Computed values

GGA-PBE gives Cu$_{3}$Zn$_{2}$ (R-3m, #166) a V/N of 13 Å3/atom.
Experiment gives K2O (Fm-3m) a volume of 22.22 Å³/atom (diffraction). GGA-PBE gives antifluorite potassium oxide a V/N of 23 Å3/atom.
GGA-PBE gives Pt$_{2}$GeSi (Pmc2$_{1}$, #26) a V/N of 16 Å3/atom.
r²SCAN predicts that TiCr$_{2}$Ge$_{6}$ (C222, #21) (-4.5% (001) biaxial strain) (remark: doubtful) has a V/N of 14 Å3/atom.
GGA-PBEsol gives GeSiO4 (C2221) (+2% uniaxial strain along [001]) a V/N of 15 Å3/atom.
Experiment gives GaN (P63mc) a volume of 11.52 Å³/atom (diffraction). PET-OMat-S (machine-learned potential) gives zinc-blende gallium nitride a V/N of 12 Å3/atom.
When CuAl2 (I4/mcm) is measured, the volume is 14.96 Å³/atom (diffraction). PET-OMat-S (machine-learned potential) predicts that CuAl2 (P-3m1) has a V/N of 15 Å3/atom.
Measurements on unstrained PbTiO3 (I4/m) find a volume of 14.65 Å³/atom (293 K, diffraction). GGA-PBEsol gives pre-perovskite lead titanate (I4/m, #87) (+2.4% (001) biaxial strain) a V/N of 15 Å3/atom.
In experiments on BP (F-43m), the volume is 11.77 Å³/atom (diffraction). GFN1-xTB (tight binding) predicts that BP (boron phosphide) (P-6m2, #187) (initialized in the P-6m2 phase) has a V/N of 16 Å3/atom.
GGA-PBE gives hexagonal MnNiGe (-3% (0001) biaxial strain) a V/N of 12 Å3/atom.
PET-MAD-S 1.6 (machine-learned potential) gives HfZrN$_{2}$ (P-6m2, #187) (P-6m2-ordered, unlike-pair fraction 50%) a V/N of 12 Å3/atom.
PET-OMat-S (machine-learned potential) gives Ga$_{4}$PAs$_{3}$ (P3m1, #156) (under 3 GPa pressure) a V/N of 22 Å3/atom.
PET-OMat-S (machine-learned potential) gives SnPb$_{2}$SeTe$_{2}$ (P-3m1, #164) a V/N of 33 Å3/atom.
EAM (force field) predicts that Fe$_{4}$Co$_{3}$Ni (I4/mmm, #139) (+2.4% (100) biaxial strain) has a V/N of 12 Å3/atom.
GGA-PBEsol predicts that Sn$_{5}$Si$_{7}$ (Cm, #8) (+1% (001) biaxial strain) has a V/N of 26 Å3/atom.
GGA-PBEsol gives YScTa$_{2}$O$_{8}$ (P2, #3) (-0.8% (001) biaxial strain) a V/N of 12 Å3/atom.